First-principles data

HfZrGe2O8 [I-4] by LDA => electron effective mass m* 0.78 m_0
GeBiSbTe4 [R3m] by rev-vdW-DF2 => calculated minimum direct energy gap 0.360 eV; vs observed: GeBiSbTe4 (trigonal, R-3m): band gap 0.2 eV
LaH2F [P6/mmm], O substituting for H, 12.5% O by PBEsol (remark: doubtful) => net magnetic moment of the simulation cell (spin only) 0.125 Bohr magnetons, largest local spin magnetic moment μ_spin 0.023 Bohr magnetons
SiGe2C [P-4m2] by PBEsol => mean atomic volume 16.4 Å3/atom
SnSSe [P3m1], selenium-site phosphorus (site 2 of 3), 1 out of 12 by LAK (remark: doubtful: the moment doesn't fit the electron count, so bands are partly filled on this k-mesh) => net magnetic moment of the simulation cell (spin only) 0.778 Bohr magnetons, largest local spin magnetic moment μ_spin 0.147 Bohr magnetons
B1 manganese monoxide by optB88-vdW (remark: not the ground state) => density of states N(E) averaged over approximately EF ± 0.2 eV 0.479 states/eV per atom, average Fermi velocity 3.552 10⁵ m/s, spin polarization near the Fermi level 39.09 %, largest local spin magnetic moment μ_spin 4.380 Bohr magnetons; vs observed: ordered moment 4.61 μB (for Mn, at 2 K, by neutron diffraction, on a powder)
ZrV2O6H2, freestanding sheet by PBE => ionization energy 7.81 eV
WMo [Cmmm], (010) surface plane, thickness t = 4.5 Å by PET-MAD-S 1.6 (machine-learned potential) => surface energy σ 3.14 J m-2
La2Y2Sc3AlO12 [P-4] by PBEsol => formation energy from the elements -3.50 eV atom⁻¹
Cu2Sb-type manganese aluminum germanide, germanium-site silicon, 25% Si-doped by r2SCAN => cell parameter a 3.838 Å, c-axis lattice parameter 5.945 Å, average of the 9 shortest interatomic distances from the doping site 2.592 Å, ΔV_atom/V_atom -1.621 %
FePdSi4 [R-3m], (11-20) surface plane, thickness t = 7.5 Å by PBEsol => average nearest-neighbour interatomic distance 2.301 Å, vertical distance between the film's topmost and bottommost nuclei 5.807 Å, shortest nearest-neighbor distance 2.259 Å
Li2GeSe3 [Cc] by PBEsol => electron effective mass m* 0.33 m_0
InSn3 [I4/mmm] by PBEsol => mean atomic volume 26.3 Å3/atom
In2AlAs3 [Imm2], (010) surface plane, thickness t = 18.9 Å by HSE06@PBE => calculated minimum direct energy gap 1.410 eV
alpha-titanium [P63/mmc], (0001) surface plane, thickness t = 4.6 Å by PBEsol => electron work function 4.32 eV; vs observed: work function 4.45 eV ((0001) face)
Mo2STe3 [P3m1], Sb substituting for Te (site 3 of 3), 16.7% Sb by HSE06 (remark: doubtful: the moment doesn't fit the electron count, so bands are partly filled on this k-mesh) => calculated energy of the lowest unoccupied state relative to the highest occupied state 0.000 eV, net magnetic moment of the simulation cell (spin only) 0.516 Bohr magnetons, largest local spin magnetic moment μ_spin 0.308 Bohr magnetons
Hf2Ti2C3N [R3m], neutral antisite carbon on the nitrogen sublattice, 32-atom host supercell by PBEsol => average displacement of first-nearest-neighbor atoms away from the defect site -0.011 Å, maximum host-atom displacement 0.018 Å
rutile germania by PBE => mean atomic volume 9.7 Å3/atom; vs observed: volume 9.26 Å³/atom (diffraction)
BiSb5Te9 [Cm] by r2SCAN+D3(BJ)-ATM (remark: doubtful: it includes the strain energy of another functional's geometry) => formation energy from the elements -0.15 eV atom⁻¹
In2AlGaO6 [Cm], neutral O vacancy (site 3 of 6), 30-atom cell, from the pure elements by PBEsol => defect formation energy 5.28 eV
TiTaCo2Si2 [Pmn21], (100) surface plane, thickness t = 3.6 Å by PBEsol => surface energy σ 2.63 J m-2
alpha-SnSe [Pnma], sheet, 1 layer by PBE => E_vac − E_CBM 3.34 eV; vs observed: SnSe (orthorhombic (GeS-type, Pnma)): electron affinity 4.03 eV ((100) face, photoemission plus optical absorption)
La2ScAlO6 [R-3], (11-20) surface plane, thickness t = 8.4 Å by PBE => E_vac − E_CBM 2.16 eV
MgHgZnTe3 [P3m1], (11-20) surface plane, thickness t = 11.2 Å by HSE06 => calculated Eg 2.02 eV
WSiC2 [P3m1] by PBE => formation energy from the elements 0.21 eV atom⁻¹
Si3As4 [P-43m], arsenic-site tin, 1 out of 16 by PBE+D3 (remark: doubtful: it includes the strain energy of another functional's geometry) => substitution energy E_sub 0.96 eV
ScInGa2Al4O12 [P1] by HSEsol => calculated Eg 4.95 eV
NbMoAl10 [R-3], neutral antisite molybdenum on the niobium sublattice, 48-atom host supercell by rVV10 => density of states N(E) averaged over approximately EF ± 0.4 eV 0.222 states/eV per atom
PbS (lead(II) sulfide) [I4/mmm], neutral missing sulfur atom, biaxially strained by +2.25% in the (001) plane, cell of 32 atoms by optB86b-vdW => calculated energy of the lowest unoccupied state relative to the highest occupied state 0.000 eV
Si5C4Ge [Cm] by rev-vdW-DF2 => density of states N(E) averaged over approximately EF ± 0.4 eV 0.094 states/eV per atom
ThRh2 [P63/mmc], (10-10) surface, 8.1 Å film by MACE-MPA-0 (machine-learned potential) => surface energy σ 1.52 J m-2
Nb (niobium metal), (111) thin film, roughly 8 Å in thickness, outermost Nb sites occupied by Mo by r2SCAN => density of states N(E) averaged over approximately EF ± 0.2 eV 0.936 states/eV per atom